Simulation summary

* SbAsN2, sheet: DFT (PBE) calculated band gap 1.85 eV
* Al₂InSb₃ in Imm2, #44: HSE06@PBE calculated band gap 1.21 eV
* AlGaO₃ in R32, #155, R32 chemical order, 12% hetero-pairs: DFT (LDA) calculated band gap 3.93 eV; vs expt.: AlGaO3 (alloy, R-3c): band gap 6.45 eV (film, XPS energy-loss onset)
* Al₂GaN₃ in P3m1, #156, shear strain of +1.5% between the [112̄0] and [11̄00] directions: DFT (PBE) calculated band gap 2.69 eV; vs expt.: Al2GaN3 (alloy, P63mc): band gap 4.87 eV (film, optical transmittance and reflectance)
* Sn₂CO₆ in C222, #21: hybrid DFT (HSE06) calculated band gap 3.51 eV
* ordered Si₀.₅Ge₀.₅ in Fm3̄m, #225, fixed SiSn cell: DFT (PBE) calculated band gap 0.00 eV; vs expt.: Si0.5Ge0.5 (alloy, amorphous): optical gap 1.45 eV (film, hydrogenated a-Si,Ge:H, about 50 at.% Ge, glow discharge, Tauc plot)
* Sn₃Co₇Pd₂ in P3m1, #156: WC calculated band gap 0.00 eV
* ordered Si₀.₅Sn₀.₅ in Pm3̄m, #221: DFT (PBEsol) calculated band gap 0.00 eV
* Cd₂Ti in P6₃/mmc, #194: LAK calculated band gap 0.00 eV
* hexagonal BN, +1.6% [11̄00] uniaxial strain: HSE06@PBE calculated band gap 4.71 eV; vs expt.: unstrained BN (hexagonal, P63/mmc): band gap 6.4 eV (approximate)
* ordered Hf₀.₂₅Ti₀.₇₅O₂ in P2, #3: DFT (r2SCAN) calculated band gap 3.04 eV
* ordered NbAs₀.₅P₀.₅ in Cc, #9, under biaxial strain of +0.8% in the (001) plane: optB88-vdW calculated band gap 0.00 eV
* TiHfAl₄O₁₀ in Amm2, #38, under biaxial strain of -2.4% in the (001) plane: DFT (r2SCAN) calculated band gap 3.62 eV
* ScB5P6 in Amm2: DFT (r2SCAN) calculated band gap 0.00 eV
* BaSrHfZrO6 in F-43m: hybrid DFT (HSE06) calculated band gap 5.02 eV
* Nb₃Br₈ in R3̄m, #166, under biaxial strain of +1% in the (0001) plane: PBE+D3(BJ) (remark: doubtful: the gap is so narrow that the bands may be crossed or inverted) calculated band gap 0.07 eV; vs expt.: unstrained Nb3Br8 (layer-dimerized low-temperature phase, R-3m): optical gap 0.37 eV (single crystal, FTIR transmission spectroscopy)
* HfSn₃O₈ in R3̄, #148: DFT (r2SCAN) calculated band gap 2.35 eV
* MnCdSb₂ in P4/nmm, #129: DFT (PBEsol) calculated band gap 0.00 eV
* LuBiIn2O6 in P-3m1: HSEsol calculated band gap 2.11 eV
* GaB₃N₃P in Pmm2, #25: GFN1-xTB (tight binding) calculated band gap 0.77 eV
* SnIn₅AgCu in P4mm, #99, pressurized to 0.5 GPa: DFT (PBEsol) calculated band gap 0.00 eV
* ordered W₀.₅Mo₀.₅N in P3̄m1, #164, under uniaxial strain of +1.5% in the [0001] direction, other dimensions fixed: revPBE calculated band gap 0.00 eV
* ordered Ta₀.₆Nb₀.₄N in Amm2, #38, under biaxial strain of -0.5% in the (001) plane: DFT (PBEsol) calculated band gap 0.00 eV
* double perovskite InAgCs₂Br₆ in Fm3̄m, #225: hybrid DFT (HSE06) calculated band gap 1.33 eV; vs expt.: optical gap 2.36 eV (powder, diffuse reflectance)
* Hg₆Se₅Te in R3, #146, fixed Cd₆Se₅Te cell: HSEsol calculated band gap 0.00 eV
* ZrHf₂S₆ in R3̄, #148, (0001) in-plane biaxial strain of +2%, no out-of-plane cell relaxation: HSE06@PBE calculated band gap 1.91 eV
* Tl2Cu2Cl3Br3 in Cm: SCAN calculated band gap 0.00 eV
* MoSSe in P3̄m1, #164, under biaxial strain of -1.5% in the (0001) plane: GLLB-SC calculated band gap 0.98 eV; vs expt.: MoSSe (P3m1): optical gap 1.68 eV (film, 1 layer, photoluminescence)
* ZrSeTe, free-standing 2D crystal, uniaxial strain εyy = +1%, y in-plane and ⊥ shortest lattice vector: DFT (PBEsol) calculated band gap 0.00 eV
* ScNbGa2Sb2 in Amm2: DFT (PBE) calculated band gap 0.00 eV
* Cd₃Ni₃Te₄ in Pm, #6, under biaxial strain of -1.6% in the (010) plane: r2SCAN+rVV10 calculated band gap 0.00 eV
* SnZn₂GeN₄ in Pc, #7: HSE03 calculated band gap 1.68 eV